First-principles data

ordered Mg0.5Zn0.5O in #65, +1.5% biaxial (001) strain at constant perpendicular cell length; DFT-PBEsol; calculated minimum direct band gap 1.918 eV; vs measured: Mg0.5Zn0.5O (alloy, P63mc): band gap = 4.5 eV (film)
ordered Cd0.2Zn0.8S in #160, sheared by +3.6% between the [0001] and [11-20] axes; DFT-r2SCAN; calculated minimum direct band gap 2.098 eV; vs measured: Cd0.2Zn0.8S (alloy, F-43m): band gap = 3.25 eV (film, 190 nm, optical absorption)
BiSeO in #139, P = 6 GPa; DFT-HSE06; calculated minimum direct band gap 1.343 eV
Ag2ZnSiS4 in #82; DFT-HSE06; calculated minimum direct band gap 3.001 eV; vs measured: Ag2ZnSiS4 (Pc): optical gap = 3.28 eV
Cd2Zn2Se3Te in #6, sheared by +4.5% between the [001] and [010] axes; M08-HX; calculated minimum direct band gap 4.114 eV
ZnGeS3 in #148; GW (G0W0@r2SCAN); calculated minimum direct band gap 2.271 eV
Ti3Si4C7 in #160; HSE12s+SOC; calculated minimum direct band gap 1.999 eV
RbPtO6I in #149, biaxially strained by -0.8% in the (11-20) plane; DFT-r2SCAN; calculated minimum direct band gap 2.620 eV
KIrS2 in #166; DD-RSH-CAM; calculated minimum direct band gap 2.877 eV
HgSiF6 in #148; DD-r2SCANH; calculated minimum direct band gap 8.669 eV
PbCdSnS3 in #156, biaxially strained by +1.5% in the (0001) plane; HISS; calculated minimum direct band gap 1.101 eV; strain energy 3.402 meV per atom; average in-plane stress (tensile positive) 1.523 GPa
Sn4SSe2Te in #160; HISS; calculated minimum direct band gap 0.379 eV